Simulation summary

formula & space group & system & measured & theory & remark & result \\
\hline
rock-salt BaO & Fm-3m & - & band gap = 4.2 eV (single crystal) & DFT-HSE06 & - & computed band-gap energy 3.3 eV \\
orthorhombic WAlO$_{4}$ & Cmmm & - & WAlO4 (C2/m): volume = 9.78 Å³/atom (diffraction) & PET-MAD-S 1.6 (machine-learned potential) & - & V/N 10 Å³/atom \\
rhombohedral Ba$_{2}$SrTa$_{2}$O$_{8}$ & R-3m & - & - & SOGGA & doubtful & hole effective mass (harmonic mean over directions) 2.618 mₑ \\
tetragonal VFe$_{2}$Ni$_{3}$ & P4/mmm & under biaxial strain of +2.4% in the (001) plane & - & DFT-PBEsol & - & computed band-gap energy 0.0 eV \\
tetragonal YHfIr$_{2}$ & P4/mmm & - & - & SOGGA & - & θ$_{D}$^el 255.6 K \\
eta-Cu$_{2}$In & P6$_{3}$/mmc & - & formation enthalpy = -0.0829 eV/atom (η) & DFT-HSE06 & doubtful: it includes the strain energy of another functional's geometry & heat of formation 0.0 eV per atom \\
monoclinic SrYF$_{5}$ & C2/c & - & - & DFT-HSE06 & - & heat of formation -4.3 eV per atom \\
monoclinic Ag$_{2}$BiTlSe$_{4}$ & C2/m & - & - & DFT-PBEsol & - & heat of formation -0.2 eV per atom \\
tetragonal Zr$_{2}$N$_{2}$O & I4/mmm & under biaxial strain of +1% in the (100) plane & - & SCAN+rVV10 & doubtful & electron effective mass m* 0.38 mₑ \\
Ir4Pd5 & I4/mmm & - & - & MGGAC & - & electronic density of states near the Fermi level (within about 0.2 eV) 1.054 states/eV per atom \\
Pt7In3 & C2/m & -0.8% uniaxial strain along [010] & - & DFT-r2SCAN & - & d$_{max}$ from In to its first coordination shell 3.118 Å; ⟨ε$_{⊥}$⟩ 0.328 % \\
orthorhombic Ca$_{2}$Ir$_{2}$Al & Immm & - & - & SCAN+rVV10 & doubtful: it includes the strain energy of another functional's geometry & heat of formation -0.7 eV per atom \\
CH3N3O2S & P-1 & +1% uniaxial strain along [001] & - & DD-r2SCANH & - & computed band-gap energy 8.2 eV \\
tetragonal MnNb$_{2}$O$_{6}$ & P4$_{2}$/mnm & constrained to the CuNb$_{2}$O$_{6}$ lattice & - & HSE12 & - & total magnetic moment per atom 0.6 Bohr magnetons per atom \\
cubic Sc$_{3}$AlO & Pm-3m & - & - & MACE-MPA-0 (machine-learned potential) & without LO-TO splitting & highest phonon wavenumber at q = 0 (without LO–TO splitting) 426 cm^-1 \\
cubic CrGa & Pm-3m & - & - & DFT-r2SCAN & - & electronic density of states near the Fermi level (within about 0.4 eV) 0.357 states/eV per atom; Hill shear modulus 33.45 GPa; isotropic Young's modulus in the Voigt–Reuss–Hill (VRH) scheme 90.02 GPa; highest spin magnetic moment among all atomic sites 3.659 μ_B; Hill-averaged Poisson ratio 0.346 \\
triclinic BaSc$_{2}$Te$_{4}$O$_{12}$ & P-1 & - & - & sX-LDA & - & computed smallest direct gap 4.607 eV; median of the energy distribution of optical transitions 8.514 eV \\
rhombohedral Pt$_{3}$AuBi$_{8}$ & R-3 & - & - & BEEF-vdW & - & electronic density of states near the Fermi level (within about 0.4 eV) 0.419 states/eV per atom \\
tetragonal NbW$_{2}$Mo$_{4}$ & I4mm & - & - & PET-OMat-S (machine-learned potential) & - & frequency of the lowest Γ-point optical mode (negative values denote imaginary frequencies) 81.39 cm^-1 \\
orthorhombic MnCoSn & Cmcm & - & - & BEEF-vdW & - & electronic density of states near the Fermi level (within about 0.4 eV) 0.800 states/eV per atom; near-E$_{F}$ spin polarization -31.24 %; highest spin magnetic moment among all atomic sites 3.390 μ_B \\
orthorhombic B$_{2}$NP & Pmma & - & - & TASK & - & computed band-gap energy 0.9 eV \\
L12 Fe$_{3}$Ga & - & [111] axis strained uniaxially by +0.75% & unstrained Fe3Ga (Pm-3m): volume = 12.45 Å³/atom (diffraction) & MACE-MPA-0 (machine-learned potential) & - & V/N 12 Å³/atom \\
Y2Ni4AlGe3 & P-4m2 & -3% uniaxial strain along [100] & - & r2SCAN+rVV10 & - & computed band-gap energy 0.0 eV \\
FeCoPtAu5 & Pmm2 & - & - & DFT-PBEsol & - & mass density 17.42 g/cm^3; nearest-neighbor distance averaged over all atoms 2.689 Å; unit-cell parameter a 3.865 Å; b-axis lattice constant 4.040 Å; unit cell dimension c 7.903 Å; average distance from the Au site to its 12 nearest neighbors 2.807 Å \\
LaAlS3 & R-3c & - & - & MACE-MPA-0+D3(BJ) (machine-learned potential) & - & heat of formation -1.7 eV per atom \\
monoclinic InSb$_{3}$S$_{2}$Se$_{2}$Te$_{2}$ & Cm & - & - & rev-vdW-DF2 & - & heat of formation -0.3 eV per atom \\
orthorhombic Sc$_{2}$S$_{2}$Te & Immm & - & - & DFT-PBEsol & - & frequency of the lowest Γ-point optical mode (negative values denote imaginary frequencies) 48.64 cm^-1 \\
tetragonal Rb$_{2}$MnI$_{4}$ & I4/mmm & - & - & AK13 & not the ground state & hole effective mass (harmonic mean over directions) 0.422 mₑ; highest spin magnetic moment among all atomic sites 4.563 μ_B \\
trigonal Co$_{3}$RhNi$_{2}$ & P3m1 & - & - & PBEsol+DMFT & - & largest local d moment surviving at long times in the paramagnet 0.847 μ_B; maximum instantaneous local moment of a d shell 1.648 μ_B; quasiparticle mass enhancement 2.168 \\
Ni5Sn2 & P4/mmm & on the lattice of Pt5Sn2 & - & MACE-MPA-0 (machine-learned potential) & - & C$_{44}$ 15.81 GPa; Hill-averaged Poisson ratio 0.175; aggregate compressional wave velocity V$_{P}$ 2.486 km s⁻¹; isotropic aggregate V$_{S}$ 1.560 km s⁻¹; θ$_{D}$^el 194.9 K \\
trigonal Mo$_{4}$S$_{3}$SeTe$_{4}$ & P3m1 & under biaxial strain of +3% in the (0001) plane & - & rev-vdW-DF2 & - & elastic strain energy 21.82 meV/atom; average in-plane stress (σ$_{xx}$ + σ$_{yy}$)/2 (tensile > 0) 5.171 GPa \\
trigonal V$_{2}$Pt$_{2}$Se$_{7}$Te & P3m1 & ferromagnetically ordered & - & r2SCAN+D3(BJ) & - & total magnetic moment per atom 0.2 Bohr magnetons per atom \\